Q: What does revM11 give for Cu2ZnSnO4 in P-1 (C2/m order)?
A: The calculated band gap is 7.8 eV.

Task: estimate the N12 result for Ba2ZnAl in Imm2 ((100) in-plane biaxial strain of -0.75%) (remark: doubtful: the k-mesh, or the interpolation on it, may be too coarse).
Answer: D(E) averaged from about 0.2 eV below to about 0.2 eV above EF 0.715 states/eV per atom, average electron speed at the Fermi level 3.724 10⁵ m/s and elastic strain energy 0.780 meV/atom

Task: estimate the PBEsol result for LaYGeN2O2 in P3m1.
Answer: cell volume per atom 17 Å3/atom

Task: estimate the PBEsol result for Pd8CoCuIn6 in I4/mmm.
Answer: heat of formation -0.4 eV atom⁻¹

As measured, unstrained AmO2 (Fm-3m) has a volume of 12.95 Å³/atom (diffraction).
Q: What does HSE06 give for fluorite-type AmO2 ((001) in-plane biaxial strain of +0.75%)?
A: The cell volume per atom is 13 Å3/atom.

Q: What does PBEsol give for Hf3Zr2WN6 in P3m1?
A: The B0 is 285 GPa.

Task: estimate the PBEsol result for TiRuSi in Pnma (+2% uniaxial strain along [010]) (remark: doubtful: the average over energy may be far from the value at the Fermi level itself, and can even change the other way).
Answer: D(E) averaged from about 0.4 eV below to about 0.4 eV above EF 0.560 states/eV per atom

Q: What does PET-OMat-S (machine-learned potential) give for BaRu2SiP in I4mm?
A: The lowest optical phonon frequency at Γ (imaginary shown as negative) is 85.26 1/cm.

Task: estimate the PBEsol+DMFT result for Sc4RuPd2Zn in R-3m.
Answer: calculated band gap 0.0 eV

Task: estimate the MACE-MPA-0 (machine-learned potential) result for Zn2GaAl3O8 in Cm.
Answer: heat of formation -2.4 eV atom⁻¹

Q: What does PBEsol give for Pd4NiAgIn6 in I4/mmm?
A: The lowest optical phonon frequency at Γ (imaginary shown as negative) is 32.42 1/cm.

Task: estimate the MACE-MPA-0 (machine-learned potential) result for Pb2Cd3SeTe4 in I4mm (at 3 GPa).
Answer: cell volume per atom 29 Å3/atom

Q: What does GAM give for La3Pt2CuIn3 in P-62m?
A: The heat of formation is -0.6 eV atom⁻¹.

As measured, unstrained As2Te3 (C2/m) has a volume of 28.25 Å³/atom (diffraction).
Task: estimate the r²SCAN+D3(BJ) result for rhombohedral As2Te3 ((0001) in-plane biaxial strain of +1.5%).
Answer: cell volume per atom 28 Å3/atom

Q: What does r²SCAN give for Zn3SSeTe in Imm2?
A: The calculated band gap is 1.7 eV.

Task: estimate the PET-OMat-S (machine-learned potential) result for CaTiMnP2 in I-4m2 (remark: doubtful: it relaxed to a cell whose proportions differ from the given one's by over 8%).
Answer: shear modulus (VRH average) 36.22 GPa, VRH-averaged elastic modulus E 90.73 GPa, elastic stiffness coefficient c11 120.8 GPa, elastic stiffness coefficient c12 59.36 GPa, elastic stiffness coefficient c13 35.74 GPa and elastic stiffness coefficient c33 73.57 GPa

Task: estimate the PBEsol result for BaNiS3 in P63/mmc.
Answer: heat of formation -1.0 eV atom⁻¹

Experimentally, NbIrSi (Pnma) has a volume of 14.76 Å³/atom (diffraction).
Q: What does PBEsol give for NbIrSi in Pnma?
A: The cell volume per atom is 15 Å3/atom.

Q: What does r²SCAN give for NbPdAg in I4mm (in the unit cell of ZrPdAg)?
A: The average electron speed at the Fermi level is 1.660 10⁵ m/s, the elastic stiffness coefficient c11 is 114.8 GPa, the elastic stiffness coefficient c12 is 138.1 GPa, the elastic stiffness coefficient c13 is 84.45 GPa, the elastic stiffness coefficient c33 is 186.8 GPa and the elastic stiffness coefficient c44 is 42.48 GPa.

Q: What does PET-OMAD-S+D3(BJ) (machine-learned potential) give for NaCd2InSe4 in I-42m?
A: The heat of formation is -0.6 eV atom⁻¹.

Task: estimate the r²SCAN+SOC result for VFe3 in Pm-3m (remark: doubtful).
Answer: D(E) averaged from about 0.2 eV below to about 0.2 eV above EF 0.953 states/eV per atom, maximum local spin moment 2.375 μB and maximum absolute site-resolved orbital moment m_orb 0.070 μB

Q: What does PBEsol+DMFT give for Cs2LiVI6 in P-3m1 (+1% axial strain in the [0001] direction)?
A: The calculated band gap is 0.4 eV.

Task: estimate the HSE06 result for KMoOsO6 in P-31c.
Answer: maximum local spin moment 2.164 μB

Q: What does PBEsol+DMFT give for Ir2Co8NiRh in C2?
A: The highest long-lived on-site d-electron moment in the paramagnetic (PM) phase is 0.767 μB, the maximum short-time (τ = 0) d-shell moment is 1.634 μB and the effective mass enhancement is 1.950.